First-principles data

Compound & Space group & System & Functional & Remark & Result & measured \\
\hline
AgCNS & C2/c & +2.25% shear strain between [100] and [010] & DFT (PBEsol) & doubtful: it relaxed to a cell whose proportions differ from the given one's by over 8% & hole effective mass m$_h$* harmonically averaged over directions 1.059 m0; strain energy E$_s$ 0.460 meV atom⁻¹; shear stress component 0.377 GPa & - \\
PdAuAgSn2 & P3m1 & - & DFT (PBEsol) & - & wavenumber of the lowest-lying optical phonon at the Brillouin zone centre (negative if imaginary) 46.22 cm^-1 & - \\
Cl$_6$CrRbV & P$\bar{3}$1c, no. 163 & - & DFT (r2SCAN) & - & crystal density 2.636 g/cc; mean nearest-neighbour (NN) spacing 2.486 Å; unit cell dimension a 6.271 Å; unit cell dimension c 14.84 Å & - \\
TaSn3S3Se5 & Pm & - & PET-OMat-S (machine-learned potential) & doubtful: it includes the strain energy of another functional's geometry & formation energy from the elements -0.46 eV per atom & - \\
BeMgS$_6$Zn$_4$ & Cm, no. 8 & +2% strain along [100], no Poisson relaxation & hybrid DFT (HSE06) & - & calculated direct gap E$_g$,dir 3.743 eV; hole effective mass m$_h$* harmonically averaged over directions 0.611 m0; strain energy E$_s$ 2.621 meV atom⁻¹; uniaxial tensile stress (negative in compression) 2.375 GPa & - \\
MgOSc$_2$Ti & P4/mmm, no. 123 & - & TPSS & - & average DOS within approximately ±0.2 eV of the Fermi level 0.732 states/eV per atom & - \\
Co7Au2 & P-31m & - & SevenNet-l3i5 (machine-learned potential) & without LO-TO splitting & maximum zone-center phonon frequency (no LO-TO splitting) 259 cm^-1 & - \\
Al$_5$AsIn$_3$Sb$_7$ & R3m, no. 160 & - & PET-MAD-S 1.6+D3(BJ) (machine-learned potential) & - & bulk modulus B$_0$ 51 GPa & - \\
CsTlHg2Sb2 & P-3m1 & - & r²SCANh & - & volume per atom 36.3 A^3/atom & - \\
C2H6N10O2 & P-1 & at 4.5 GPa & HSE06+D3 & - & unit cell dimension a 4.626 Å; unit cell dimension b 5.638 Å; unit cell dimension c 6.427 Å; crystal density 2.168 g/cc; mean nearest-neighbour (NN) spacing 1.203 Å; minimum distance from C to its nearest neighbors 1.325 Å & C2H6N10O2 (P-1): a = 4.751, b = 5.91, c = 6.702 Å (single crystal, 298 K, single-crystal X-ray diffraction, on the paper's own axes) \\
BaS$_3$Sr$_2$ & C2/c, no. 15 & - & DFT (r2SCAN) & - & hole effective mass m$_h$* harmonically averaged over directions 0.590 m0; ΔE relative to the Immm configuration -0.430 meV atom⁻¹ & - \\
AgC$_2$CuN$_2$O$_2$ & P$\bar{1}$, no. 2 & P$\bar{1}$ ordered phase, 0% dissimilar pairs & DFT-LDA & - & average DOS within approximately ±0.4 eV of the Fermi level 0.245 states/eV per atom & - \\
B$_2$CoFe & Amm2, no. 38 & - & PET-OMat-S (machine-learned potential) & - & wavenumber of the lowest-lying optical phonon at the Brillouin zone centre (negative if imaginary) 218.4 cm^-1 & - \\
FeGa$_3$ (iron trigallide) & P4$_2$/mnm, no. 136 & uniaxially strained by +1.5% along [100] & DFT (PBEsol) & - & electron effective mass m* 0.92 m0 & - \\
C$_3$HfN$_3$Zr$_5$ & Cm, no. 8 & - & PET-MAD-S 1.6 (machine-learned potential) & - & wavenumber of the lowest-lying optical phonon at the Brillouin zone centre (negative if imaginary) 125.8 cm^-1 & - \\
AlIn$_2$Mn$_5$ & I4/mmm, no. 139 & - & MACE-MPA-0 (machine-learned potential) & doubtful: it relaxed to a cell whose proportions differ from the given one's by over 8% & volume per atom 15.0 A^3/atom & - \\
Cd$_3$PbSeTe$_3$ & Pmm2, no. 25 & +1% biaxial strain parallel to (001), zero out-of-plane strain & HLE17 & doubtful & hole effective mass m$_h$* harmonically averaged over directions 1.191 m0 & - \\
Au$_2$NiSn$_4$ & R$\bar{3}$m, no. 166 & in the PdAu$_2$Sn$_4$ lattice & DFT (PBEsol) & - & average DOS within approximately ±0.2 eV of the Fermi level 0.467 states/eV per atom & - \\
C$_6$H$_{10}$Cl$_4$N$_4$Sn & P$\bar{1}$, no. 2 & external pressure of 2 GPa & HSE06+D3 & - & volume per atom 12.2 A^3/atom & - \\
Mg$_6$S$_5$Te & R3, no. 146 & - & PET-OMat-S (machine-learned potential) & - & Voigt–Reuss–Hill shear modulus 17.12 GPa; modulus of elasticity (Hill average) 46.02 GPa; elastic constant C$_{11}$ 75.14 GPa; elastic constant C$_{12}$ 41.38 GPa; elastic constant C$_{13}$ 34.88 GPa; elastic constant C$_{33}$ 71.14 GPa & - \\
OSeSn & P3$_1$, no. 144 & -0.5% equibiaxial strain in (0001) & DFT (r2SCAN) & - & volume per atom 25.2 A^3/atom & - \\
FeB & Pnma & spins parallel & DFT (r2SCAN) & - & maximum local spin moment 2.187 μ_B & FeB (Pnma): ordered moment = 1.1 μB (for Fe, 4 K, magnetisation) \\
C$_2$H$_4$P$_4$ & Cc, no. 9 & - & HSE06+D3 & - & volume per atom 17.8 A^3/atom & - \\
CoAu2CuSn2 & C2/m & - & SOGGA & - & net spin moment 0.00 μ_B/atom & - \\
Pt$_3$SSe$_5$ & P31m, no. 157 & - & rev-vdW-DF2 & - & bulk modulus B$_0$ 58 GPa & - \\
InGaAlAs3 & I4mm & - & DFT (r2SCAN) & - & formation energy from the elements -0.17 eV per atom & - \\
L12 Pt3Ag & Pm-3m & -0.5% uniaxial strain along [110] & WC & - & average electron speed at the Fermi level 4.204 10⁵ m/s & - \\
Nb$_3$NiO$_8$ & Cm, no. 8 & in the V$_3$NiO$_8$ lattice & DFT (r2SCAN) & doubtful: a control may not isolate what it is meant to, or may not be quite as described & net spin moment 0.08 μ_B/atom & - \\
Al$_4$HfIr$_5$ & P4/mmm, no. 123 & - & TPSS & - & formation energy from the elements -0.97 eV per atom & - \\
CrGeZr & I4/mmm, no. 139 & - & DFT (r2SCAN) & not the ground state; doubtful & formation energy from the elements -0.43 eV per atom & - \\
As$_4$Ba$_3$Bi & Immm, no. 71 & - & rVV10 & - & volume per atom 34.5 A^3/atom & - \\
C$_6$H$_{16}$O$_{14}$ & P$\bar{1}$, no. 2 & -1% equibiaxial strain in (001) & HSE06+D3(BJ) & - & calculated E$_g$ 6.74 eV & - \\